Calculated properties

We ran r²SCAN on CuSc₂Si₂ (space group P4/mbm) and found that its volume is 16.6 Å³ per atom.
We ran r2SCAN+rVV10 on TlRbGeS₃ (space group C2/m) and found that its shear modulus is 8 GPa and its Young's modulus is 21 GPa.
We ran r2SCAN+rVV10 on CoLa₂CaO₆ (space group P2₁/c) and found that its formation energy is -2.88 eV per atom.
When AlCuTeS (space group Cc) is calculated with r2SCAN+rVV10, the bulk modulus is 72 GPa.
When Cu₆Ca₂As₅ (space group I4/mmm) is calculated with r2SCAN, harmonic, the lowest optical phonon at Γ (negative if imaginary) by r2SCAN is -49 cm⁻¹, the highest phonon at Γ without the LO shift by r2SCAN is 223 cm⁻¹, the lowest phonon among the waves that double the cell (negative if imaginary) by r2SCAN is -53 cm⁻¹, the most imaginary phonon (negative, or 0 if there is none) by r2SCAN is -53 cm⁻¹ and the top of the phonon spectrum by r2SCAN is 231 cm⁻¹.
We ran r²SCAN on a (0 1 1)-oriented surface of Ru₅MnTi₆ (space group Immm) (NM calculation) and found that its work function is 3.67 eV.
We ran r²SCAN on a (2 1 1)-oriented surface of cobalt monoboride (space group Pnma) (NM calculation) and found that its surface energy is 2.78 J/m².
We ran r²SCAN on SnGa₂CdAs₄ (space group I-4) and found that its density is 5.48 g/cm³, its energy above competing phases is 19 meV/atom and its cohesive energy is 2.99 eV/atom.
When cesium magnesium iodide (space group P6₃/mmc) is calculated with r²SCAN, the calculated least direct gap is 3.85 eV. Experiment gives it a band gap of 4.8 eV (CsNiCl3 type, approximate value).
When BiPdLa (space group F-43m) is calculated with PBEsol with spin-orbit coupling, the inversion energy by PBEsol (negative if inverted) is 0.23 eV.
When Pd₅Se₈ (space group F-43m) is calculated with r²SCAN, the volume is 22.2 Å³ per atom.
When Y3ZnIn2 (space group P-3m1) is calculated with r²SCAN, the formation energy is -0.54 eV per atom.
We ran r²SCAN on IrGa₂O₆ (space group Pnnm) and found that its formation energy is -1.36 eV per atom.
We ran the RPA on the bulk modulus (on r2SCAN's orbitals) on Ti₄C₃N (space group R-3m) and found that its bulk modulus by the RPA is 267 GPa.
We ran r²SCAN on Ga₅Mn₂Sc (space group P4/mmm) and found that its shear modulus is 57 GPa and its Young's modulus is 139 GPa.
We ran HSE06 on LiMgVO4 (space group Cmcm) and found that its calculated least direct gap is 5.21 eV. When it is measured, the band gap is 3.43 eV (powder, UV-Vis diffuse reflectance).
When cubic aluminum arsenide is calculated with DD-r2SCANH with spin-orbit coupling, the excess of the least direct gap over the band gap by DD-r2SCANH is 0.93 eV.
When Tl₂RbGeS₃ (space group C2/m) is calculated with G0W0@r2SCAN, the least direct gap by G0W0 from r2SCAN is 2.92 eV and the excess of the least direct gap over the band gap by G0W0 from r2SCAN is 0.19 eV.
When C₂SF₆ (space group P2₁/m) is calculated with diffusion Monte Carlo on cohesion (with LDA's fixed nodes, against r2SCAN+rVV10), the correction by diffusion Monte Carlo to the cohesive energy is -0.11 eV per atom.
We ran the RPA on formation and cohesion (on r2SCAN's orbitals) on Co₃Fe₅ (space group Im-3m) and found that its cohesive energy by the RPA is 4.36 eV per atom.
When HfRh3 (space group Pm-3m) is calculated with r²SCAN, the formation energy is -0.80 eV per atom.
We ran HSE06 on ordered Rb₀.₅Li₀.₅Cl (space group Cmcm) and found that its calculated band gap is 6.61 eV.
When the (101) surface of Nb3Mn3C (space group I41md) is calculated with r²SCAN, the surface energy is 2.30 J/m².
When Hg₃Se₂F₂ (space group I2₁3) is calculated with HSE06, the calculated least direct gap is 2.94 eV and the calculated band gap with spin-orbit coupling is 2.88 eV.